At the DFT (PBE) level, ZrCuGe (Pnma) shows a bulk modulus of 135 GPa.
According to r2SCAN meta-GGA, TaNiB (P-62m) has a bulk modulus of 287 GPa.
According to DFT (PBE), Rb3BO3 (P2_1/m) (NSP calculation) has a formation energy of -1.82 eV per atom.
According to HSE06 hybrid DFT, RbYZnO3 (R3m) has a formation energy of -2.32 eV per atom.
At the G0W0 from r2SCAN level, Zn4Te3S (P-43m) (start: r²SCAN) shows a least direct gap by G0W0 from r2SCAN of 2.35 eV and an excess of the least direct gap over the band gap by G0W0 from r2SCAN of 0.00 eV.
At the LAK level, K2SrP6 (R-3m) shows a density of 2.37 g/cm³.
At the r2SCAN+rVV10 level, BaSrNCl (R-3m) shows a volume of 24.9 Å³ per atom.
At the r2SCAN meta-GGA level, Lu3RhAg2Al3 (P-62m) shows a formation energy of -0.59 eV per atom.
At the DFT (PBE) level, Np3Ru2Bi (P4/mmm) shows a volume of 22.1 Å³ per atom.
According to G0W0 with spin-orbit coupling, rocksalt RbBr has a calculated band gap of 7.24 eV. When it is measured, the band gap is 7.2 eV.
According to r2SCAN+U, Ag3Mn4O8 (P2/m) has a largest atomic moment of 3.35 μB, a magnetisation of 0.00 T and a lead of parallel spins over the best other order of -14 meV per magnetic atom.
According to DFT (PBE), La8Ni4Al4I3 (P-6m2) has a formation energy of -0.64 eV per atom.